Task: estimate the r²SCAN result for trigonal Na3Sr9Ag2 [P-3m1, no. 164].
Answer: cell volume per atom 49.8 Å³/atom

Task: estimate the r²SCAN result for cubic Ni6AlSi [Fm-3m, no. 225].
Answer: cell volume per atom 10.7 Å³/atom

Task: estimate the GGA-PBEsol result for orthorhombic Ti2CuSi4 [Cmcm, no. 63].
Answer: cell volume per atom 13.6 Å³/atom

Q: What does r2SCAN+U give for BaSr4O5 [C2/m]?
A: The cell volume per atom is 18.0 Å³/atom.

Q: What does r²SCAN give for rhombohedral Hf6InN [R-3, no. 148]?
A: The cell volume per atom is 19.6 Å³/atom.

Q: What does r²SCAN give for tetragonal RuIr8 [I4/mmm, no. 139]?
A: The cell volume per atom is 14.1 Å³/atom.

Q: What does r²SCAN give for KCuZnTe2 [Pnma]?
A: The cell volume per atom is 26.5 Å³/atom.

Task: estimate the r2SCAN+U result for triclinic La16ZnNi7Ir8O48 [P-1, no. 2].
Answer: cell volume per atom 12.5 Å³/atom

Q: What does r²SCAN give for PdAu3 [I4/mmm]?
A: The cell volume per atom is 16.8 Å³/atom.

Q: What does r²SCAN give for hexagonal MnIr3 [P63/mmc, no. 194]?
A: The cell volume per atom is 13.9 Å³/atom.

Task: estimate the HSE06+D3 result for Cs2TeO4 [Pnma].
Answer: cell volume per atom 23.0 Å³/atom

Experiment gives Li2IrIn (Fm-3m) a volume of 17.01 Å³/atom (diffraction).
Task: estimate the GGA-PBEsol result for Li2IrIn [F-43m].
Answer: cell volume per atom 15.1 Å³/atom

Task: estimate the r²SCAN result for monoclinic SiBr2Cl [C2/m, no. 12].
Answer: cell volume per atom 34.8 Å³/atom

Task: estimate the r²SCAN result for cubic Ba6ThO8 [Fm-3m, no. 225].
Answer: cell volume per atom 22.1 Å³/atom

Task: estimate the HSE result for triclinic Mg8Al8O7N8Se [P1, no. 1].
Answer: cell volume per atom 11.6 Å³/atom

Task: estimate the HSE result for triclinic BaSrPrNbO6 [P-1, no. 2].
Answer: cell volume per atom 15.4 Å³/atom

Experimentally, BaZnO2 (P3121) has a volume of 16.84 Å³/atom (diffraction).
Q: What does r²SCAN give for orthorhombic barium zinc oxide [Cmcm, no. 63]?
A: The cell volume per atom is 15.5 Å³/atom.

Task: estimate the HSE result for monoclinic MgAl2SiN4 [Pc, no. 7].
Answer: cell volume per atom 10.5 Å³/atom

Task: estimate the r²SCAN result for TaCo2B2 [C2/m].
Answer: cell volume per atom 9.7 Å³/atom

Task: estimate the r²SCAN result for monoclinic Fe5Ni2 [C2/m, no. 12].
Answer: cell volume per atom 11.6 Å³/atom

Experiment gives Ba3SiO5 (I4/mcm) a volume of 16.62 Å³/atom (diffraction).
Q: What does HSE give for tetragonal tribarium silicate [I4/mcm, no. 140]?
A: The cell volume per atom is 16.7 Å³/atom.

Q: What does r²SCAN give for monoclinic Hf5N2 [C2/c, no. 15]?
A: The cell volume per atom is 16.5 Å³/atom.

Q: What does r²SCAN give for triclinic Ga7Ta8TcF48 [P1, no. 1]?
A: The cell volume per atom is 16.8 Å³/atom.

Task: estimate the r²SCAN result for tetragonal LiPd6Te [I4/mmm, no. 139].
Answer: cell volume per atom 15.3 Å³/atom

Q: What does r2SCAN+rVV10 give for LiNbO3-type zinc tin trioxide?
A: The cell volume per atom is 11.2 Å³/atom.

Q: What does r2SCAN+rVV10 give for hexagonal RbMo3Te3 [P63/m, no. 176]?
A: The cell volume per atom is 27.6 Å³/atom.

Q: What does r²SCAN give for orthorhombic Y3O4Cl [Cmcm, no. 63]?
A: The cell volume per atom is 17.0 Å³/atom.

Task: estimate the r2SCAN+rVV10 result for Li3YS3 [R-3].
Answer: cell volume per atom 19.1 Å³/atom

Task: estimate the r2SCANh result for cubic Sr6SnO8 [Fm-3m, no. 225].
Answer: cell volume per atom 17.2 Å³/atom

Measurements on Na3YCl6 (P21/c) find a volume of 25.23 Å³/atom (293 K, diffraction).
Task: estimate the r2SCAN+rVV10 result for monoclinic sodium yttrium chloride [P21/c, no. 14].
Answer: cell volume per atom 24.3 Å³/atom

Q: What does r2SCAN+rVV10 give for hexagonal ScGaO3 [P63cm, no. 185]?
A: The cell volume per atom is 10.8 Å³/atom.

Q: What does r²SCAN give for rhombohedral Ca4NiO6 [R-3c, no. 167]?
A: The cell volume per atom is 12.0 Å³/atom.